First-principles data

Ge1 S1 Se7 Sn3 (P3m1), Bi replacing Se (Bi_Se) (site 6 of 7), 1 of 21 replaced by HSE06+D3(BJ) (remark: doubtful: it includes the strain energy of another functional's geometry) → substitution energy 1.76 eV
dilithium oxide (P4_2/mnm) by TASK → calculated band gap 5.68 eV; vs expt.: Li2O (Fm-3m): optical gap 6.6 eV (optical absorption)